Calculated properties

Within PBEsol, at 300 K with vibrations, Al$_4$NbCN$_4$ (P3m1, trigonal) is found to have a vibrationally corrected PBEsol equilibrium volume at 300 K of 10.77 Å^3/atom.

NdNbO$_4$ (neodymium orthoniobate) (C2/c, monoclinic) was studied in PBEsol, at 300 K with vibrations, where its vibrationally corrected PBEsol equilibrium volume at 300 K equals 13.28 Å^3/atom. In the lab, it shows a volume of 13.22 Å³/atom (diffraction).

Within PBEsol, at 300 K with vibrations, Li$_6$AuZn (Pm$\bar{3}$, cubic) is found to have a vibrationally corrected PBEsol equilibrium volume at 300 K of 16.31 Å^3/atom.

DyMgCu$_4$ (F$\bar{4}$3m, cubic) was studied in PBEsol, at 300 K with vibrations, where its vibrationally corrected PBEsol equilibrium volume at 300 K equals 15.17 Å^3/atom.

Within PBEsol, at 300 K with vibrations, Cu$_2$ZnGa (Pnma, orthorhombic) is found to have a vibrationally corrected PBEsol equilibrium volume at 300 K of 12.90 Å^3/atom.

Within PBEsol, at 300 K with vibrations, CeCo₁₂B₆ (No. 166) is found to have a vibrationally corrected PBEsol equilibrium volume at 300 K of 9.70 Å^3/atom.

Mg$_2$RhB$_6$ (Cmmm, orthorhombic) was studied in PBEsol, at 300 K with vibrations, where its vibrationally corrected PBEsol equilibrium volume at 300 K equals 9.40 Å^3/atom.

HoRu₂P₂ (No. 139) was studied in PBEsol, at 300 K with vibrations, where its vibrationally corrected PBEsol equilibrium volume at 300 K equals 15.24 Å^3/atom.

delta-Ni$_5$Ga$_3$ was studied in PBEsol, at 300 K with vibrations, where its vibrationally corrected PBEsol equilibrium volume at 300 K equals 11.57 Å^3/atom. When it is measured, the volume is 11.92 Å³/atom (diffraction).

ScNb$_4$GaSi$_3$ (P2$_1$, monoclinic) was studied in PBEsol, at 300 K with vibrations, where its vibrationally corrected PBEsol equilibrium volume at 300 K equals 16.32 Å^3/atom.

Within PBEsol, at 300 K with vibrations, Mo$_6$Be$_2$C$_7$ (R$\bar{3}$m, rhombohedral) is found to have a vibrationally corrected PBEsol equilibrium volume at 300 K of 9.47 Å^3/atom.

Within PBEsol, at 300 K with vibrations, YHgTlPb (Pmmm) is found to have a vibrationally corrected PBEsol equilibrium volume at 300 K of 25.59 Å^3/atom.

Ti$_3$SiC$_2$ (titanium carbosilicide) (P6$_3$/mmc, hexagonal) was studied in PBEsol, at 300 K with vibrations, where its vibrationally corrected PBEsol equilibrium volume at 300 K equals 11.86 Å^3/atom. When it is measured, the volume is 12.06 Å³/atom (diffraction).

ordered Ba$_{0.875}$Ca$_{0.125}$ (Im$\bar{3}$m, cubic) was studied in PBEsol, at 300 K with vibrations, where its vibrationally corrected PBEsol equilibrium volume at 300 K equals 56.39 Å^3/atom.

Within PBEsol, at 300 K with vibrations, TaNbSn (Cmcm, orthorhombic) is found to have a vibrationally corrected PBEsol equilibrium volume at 300 K of 18.79 Å^3/atom.

Within PBEsol, at 300 K with vibrations, ThAlGeSi (Cmcm, orthorhombic) is found to have a vibrationally corrected PBEsol equilibrium volume at 300 K of 19.91 Å^3/atom.

Within PBEsol, at 300 K with vibrations, Li3TbTl4 (Im-3m) is found to have a vibrationally corrected PBEsol equilibrium volume at 300 K of 22.98 Å^3/atom.

Zr2BS (P63/mmc) was studied in PBEsol, at 300 K with vibrations, where its vibrationally corrected PBEsol equilibrium volume at 300 K equals 16.12 Å^3/atom.

Hf$_3$Si$_2$ (P4/mbm, tetragonal) was studied in PBEsol, at 300 K with vibrations, where its vibrationally corrected PBEsol equilibrium volume at 300 K equals 17.70 Å^3/atom.

Within PBEsol, at 300 K with vibrations, Mg₂Rh₅ZnB₂ (No. 127) is found to have a vibrationally corrected PBEsol equilibrium volume at 300 K of 12.64 Å^3/atom.

Within PBEsol, at 300 K with vibrations, Na$_2$Sm$_3$Hg$_2$Tl$_2$ (I4/mmm, tetragonal) is found to have a vibrationally corrected PBEsol equilibrium volume at 300 K of 27.72 Å^3/atom.

SrTa2S4 (Imm2) was studied in PBEsol, at 300 K with vibrations, where its vibrationally corrected PBEsol equilibrium volume at 300 K equals 20.60 Å^3/atom.

YPdGe (Imm2, orthorhombic) was studied in PBEsol, at 300 K with vibrations, where its vibrationally corrected PBEsol equilibrium volume at 300 K equals 19.12 Å^3/atom.

Within PBEsol, at 300 K with vibrations, TiTaH$_4$ (I4$_1$/amd, tetragonal) is found to have a vibrationally corrected PBEsol equilibrium volume at 300 K of 7.47 Å^3/atom.